DFT results

rev-vdW-DF2 run on Ge2Si5C5 in P3m1 finished: mean atomic volume = 12.6 Å^3/atom
r²SCAN run on TlAg3Se2 in C2/m, -0.8% biaxial strain in the (001) plane finished: mean atomic volume = 23.8 Å^3/atom
PBEsol run on hafnium zirconium oxide (HfZrO4) in Pmmn, -2% biaxial strain in the (001) plane finished: mean atomic volume = 10.6 Å^3/atom
PBEsol run on zirconium tantalum carbide (ZrTaC) in R3m finished: mean atomic volume = 15.1 Å^3/atom
PBE+rVV10L run on 3R-WS2 in R3m finished: mean atomic volume = 18.3 Å^3/atom [measured: volume = 17.74 Å³/atom (diffraction)]
PBE+D3(BJ) run on Ga4AsSb3 in Amm2 finished: mean atomic volume = 27.7 Å^3/atom
PBE run on trirutile-type Li2TiF6, -1% uniaxial strain along [100] finished: mean atomic volume = 11.2 Å^3/atom [measured: unstrained Li2TiF6 (P42/mnm): volume = 10.64 Å³/atom (diffraction)]
r²SCAN run on Cs2AuSbCl6 in P4/mmm finished: mean atomic volume = 31.5 Å^3/atom
PBE+U run on LiSbCr2O6 in Cmm2 finished: mean atomic volume = 12.6 Å^3/atom
r²SCAN run on lanthanum yttrium nitride (LaY4N5) in R-3m finished: mean atomic volume = 15.4 Å^3/atom
MACE-MPA-0 (machine-learned potential) run on ε-FeSi in P213, -1% biaxial strain in the (111) plane finished: mean atomic volume = 10.6 Å^3/atom
PET-OMat-S (machine-learned potential) run on molybdenum calcium sulfide (Mo6CaS8) in R-3 finished: mean atomic volume = 18.7 Å^3/atom
PBE run on indium aluminum nitride (InAlN2) in P3m1, +3% uniaxial strain along [0001] finished: mean atomic volume = 13.5 Å^3/atom
LDA run on intermetallic TaNbBi2 in Cm finished: mean atomic volume = 21.8 Å^3/atom
PBEsol run on PdTeSe in P21/c, +0.8% uniaxial strain along [001] (remark: doubtful: this method may have relaxed the cell to another structure than the given one) finished: mean atomic volume = 22.1 Å^3/atom
EAM (force field) run on fluorite-type Al2Cu in Fm-3m finished: mean atomic volume = 17.0 Å^3/atom [measured: Al2Cu (I4/mcm): volume = 14.96 Å³/atom (diffraction)]
MACE-MPA-0 (machine-learned potential) run on AlNO4 in P3121 finished: mean atomic volume = 10.3 Å^3/atom
PBE run on Li6Hf2O7 in C2/c finished: mean atomic volume = 10.4 Å^3/atom
r²SCAN+D3(BJ) run on MoSeS in C2/m, -2% biaxial strain in the (100) plane finished: mean atomic volume = 18.6 Å^3/atom
PBEsol run on Al2B3N5 in R3m, -1.5% uniaxial strain along [0001] finished: mean atomic volume = 7.6 Å^3/atom
PBEsol run on B2 RhAl finished: mean atomic volume = 13.1 Å^3/atom
PBEsol run on Sr2HfSnO6 in P4/m finished: mean atomic volume = 13.4 Å^3/atom
PET-OMAD-S (machine-learned potential) run on intermetallic RuRhGa2 in Fm-3m finished: mean atomic volume = 13.3 Å^3/atom
MACE-MPA-0 (machine-learned potential) run on La2GaBO6 in Fm-3m finished: mean atomic volume = 10.7 Å^3/atom
PET-OMAD-S (machine-learned potential) run on Al2AsP in F-43m finished: mean atomic volume = 21.6 Å^3/atom
MACE-MPA-0 (machine-learned potential) run on hafnium zirconium titanium sulfide (Hf2ZrTiS8) in P-42m finished: mean atomic volume = 20.2 Å^3/atom
EAM (force field) run on CoAl7 in P2/m, -1.5% biaxial strain in the (001) plane finished: mean atomic volume = 15.8 Å^3/atom
PBE run on indium gallium aluminum antimonide (In2GaAlSb4) in Fmm2 finished: mean atomic volume = 33.2 Å^3/atom
PBE run on scandium ruthenium nitride (Sc5RuN6) in P-3m1 finished: mean atomic volume = 11.1 Å^3/atom
GFN1-xTB (tight binding) run on Si2GeSn in R3m, +0.5% uniaxial strain along [0001] finished: mean atomic volume = 24.6 Å^3/atom
PBEsol run on scandium niobium oxide (ScNbO4) in P-4m2 finished: mean atomic volume = 10.4 Å^3/atom
GFN1-xTB (tight binding) run on Pb5SeTe4 in R-3m finished: mean atomic volume = 29.3 Å^3/atom